Calculated properties

Sc5AlN6 (space group C2/m) was studied in GGA-PBEsol, where its bulk modulus K equals 217 GPa.

Within LAK, Mo (space group Im-3m) is found to have a bulk modulus K of 244 GPa. Experiment gives Mo (Im-3m) a bulk modulus of 260.8 GPa (body-centred cubic, ultrasonic).